compound & space group & system & theory & remark & result & observed \\
\hline
delafossite AgAlO2 & R-3m & - & GW (G0W0 from PBE) & - & computed minimum direct energy gap 4.113 eV & - \\
SnGe$_7$ & P3m1 & - & rSCAN & doubtful: it includes the strain energy of another functional's geometry & heat of formation 0.1 eV/atom & - \\
rock salt zinc(II) oxide & - & - & DFT (r2SCAN) & - & computed band gap 1.6 eV & ZnO (phase not stated): band gap = 3.2 eV (near room temperature) \\
WMoS$_2$Se$_2$ & P$\bar{6}$m2 & - & PBE+D3(BJ) & - & CBM effective mass 0.63 m₀ & - \\
InGa$_3$Al$_2$N$_6$ & P$\bar{4}$m2 & biaxially strained by -2.25% in the (110) plane, cell otherwise fixed & DFT-PBE & - & mean nearest-neighbour distance 1.931 Å; d$_{min}$(In–first shell) 2.114 Å; maximum distance from In to its first-shell neighbors 2.114 Å & - \\
zinc metastannate (ZnSnO$_3$) & R3m & (0001) biaxial strain, ε = -1.2% & PET-MAD-S 1.6+D3(BJ) (machine-learned potential) & without LO-TO splitting & highest optical phonon frequency at Γ 601 cm⁻¹ & - \\
gallium(III) nitride (GaN) & - & - & DFT (LDA) & - & average volume per atom 11 Å^3/atom & volume = 11.52 Å³/atom (diffraction) \\
lanthanum disilicate (La$_2$Si$_2$O$_7$) & P2$_1$/m & - & MACE-MPA-0+D3(BJ) (machine-learned potential) & - & G$_H$ 42.19 GPa; E$_{Hill}$ 110.2 GPa; Poisson's ratio ν$_H$ in the Hill approximation 0.306; polycrystalline longitudinal sound velocity 5.748 km/s; transverse sound velocity v$_t$ of the polycrystalline aggregate 3.041 km/s; Debye temperature Θ$_D$ from the average sound velocity 412.6 K & - \\
Fe$_2$Ni & I4/mmm & (001) biaxial strain, ε = +1.6% & DFT-PBE & - & D(E) averaged from about 0.2 eV below to about 0.2 eV above E$_F$ 0.830 states/eV per atom; mean Fermi velocity ⟨v$_F$⟩ 3.426 10⁵ m/s; spin polarization P close to the Fermi level -53.83 %; largest on-site spin moment 2.594 μB; average in-plane normal stress (+ tensile, − compressive) 3.725 GPa & - \\
Ag2ClBr & R-3m & - & PBE0@PBE & - & computed band gap 2.8 eV & - \\
Cs2LiTiF6 & Fm-3m & at 3 GPa & DFT-PBEsol & - & net magnetization 0.1 Bohr magnetons per atom & - \\
Ga$_3$AlN$_4$ & P$\bar{4}$3m & +0.5% uniaxial strain parallel to [111] & DFT-PBE & - & computed minimum direct energy gap 2.117 eV & Ga3AlN4 (alloy, P63mc): band gap = 3.95 eV (film, 106 nm, 300 K, spectroscopic ellipsometry) \\
Fe$_2$Co$_7$Ni & P3m1 & (0001) biaxial strain, ε = +3% & DFT-PBE & - & a 2.566 Å; unit-cell edge length c 20.11 Å; crystallographic density D$_x$ 8.440 g/cm3; mean nearest-neighbour distance 2.474 Å; d$_{min}$(Ni–first shell) 2.486 Å; maximum distance from Ni to its first-shell neighbors 2.566 Å & - \\
CdAu2Sn & F-43m & - & DFT-PBEsol & - & D(E) averaged from about 0.2 eV below to about 0.2 eV above E$_F$ 0.362 states/eV per atom; mean Fermi velocity ⟨v$_F$⟩ 11.43 10⁵ m/s & - \\
cubic perovskite barium ruthenate & Pm$\bar{3}$m & under 4 GPa pressure & DFT (r2SCAN) & doubtful & G$_H$ 109.3 GPa; E$_{Hill}$ 275.6 GPa; elastic modulus C$_{11}$ 364.7 GPa; elastic modulus C$_{12}$ 105.4 GPa; elastic modulus C$_{44}$ 97.57 GPa; Poisson's ratio ν$_H$ in the Hill approximation 0.261 & - \\
CuPt-ordered InGaSb$_2$ & - & biaxially strained by -2.25% in the (0001) plane, cell otherwise fixed & DFT-PBE & - & computed band gap 0.0 eV & unstrained Ga0.5In0.5Sb (alloy, F-43m): band gap = 0.34 eV \\
HfNbGe2O8 & I-4m2 & - & DFT-PBE & doubtful & D(E) averaged from about 0.4 eV below to about 0.4 eV above E$_F$ 0.306 states/eV per atom & - \\
Li$_2$BiCoO$_4$ & Cm & - & PBE+U & - & average volume per atom 11 Å^3/atom & - \\
KLiNb$_2$O$_6$ & R3 & - & SevenNet-0 (machine-learned potential) & doubtful: the cell is unstable against strain in DFT & elastic modulus C$_{11}$ 93.65 GPa; elastic modulus C$_{12}$ 53.77 GPa; elastic modulus C$_{13}$ 25.19 GPa; elastic modulus C$_{33}$ 156.6 GPa; elastic modulus C$_{44}$ -97.30 GPa & - \\
weberite-type Y$_3$TaO$_7$ & C222$_1$ & - & r²SCAN+rVV10 & - & CBM effective mass 1.18 m₀ & - \\
orthorhombic AgCuAs2Se2 & Pmn21, orthorhombic & - & PET-OMat-S (machine-learned potential) & - & lowest zone-center optical phonon frequency (negative if imaginary) 15.93 cm⁻¹ & - \\
Ge$_2$SiN$_4$ & Cc & (001) biaxial strain, ε = -1% & DFT-PBEsol & - & computed band gap 2.6 eV & - \\
MgCd2SnO4 & Amm2 & - & r²SCAN+D3(BJ) & - & average volume per atom 15 Å^3/atom & - \\
In$_2$SeS & P$\bar{6}$m2 & (0001) biaxial strain, ε = +1.6% & HSE06@PBE & - & computed band gap 0.9 eV & - \\
GdHgCd & P6$_3$/mmc & - & DFT-PBE & - & largest on-site spin moment 6.853 μB & - \\
anatase-type zirconium oxide & - & - & PBE0 & - & computed minimum direct energy gap 6.581 eV & ZrO2 (monoclinic, P21/c): smallest direct gap = 5.3 eV (electron energy loss spectroscopy) \\
monoclinic nickel(II) tungstate & - & -2.4% uniaxial strain parallel to [001] & PET-OMat-S (machine-learned potential) & - & strain energy 4.508 meV atom⁻¹; σ$_{uniaxial}$ (tensile > 0) -5.322 GPa & - \\
Ga2AsBi & P3m1 & -2% uniaxial strain along [1-100] & DFT-PBE & - & a 4.246 Å; unit-cell edge length c 7.128 Å; crystallographic density D$_x$ 6.232 g/cm3; mean nearest-neighbour distance 2.571 Å; d$_{min}$(Ga–first shell) 2.515 Å; maximum distance from Ga to its first-shell neighbors 2.783 Å & - \\
HfZrVSe6 & - & sheet, +1% biaxial strain in its plane & DFT (LDA) & - & D(E) averaged from about 0.2 eV below to about 0.2 eV above E$_F$ 0.692 states/eV per atom; spin polarization P close to the Fermi level 38.99 %; largest on-site spin moment 1.603 μB & - \\
CdSbSnBr & Pmmn & - & RPBE & - & D(E) averaged from about 0.2 eV below to about 0.2 eV above E$_F$ 0.263 states/eV per atom & - \\
CaSrO4 & I422 & - & DFT (r2SCAN) & - & lowest zone-center optical phonon frequency (negative if imaginary) 171.5 cm⁻¹ & - \\
Sr2MgWO6 & I4/m & -1% biaxial strain in the (001) plane & PET-OMAD-S (machine-learned potential) & - & strain energy 1.892 meV atom⁻¹; average in-plane normal stress (+ tensile, − compressive) -2.499 GPa & - \\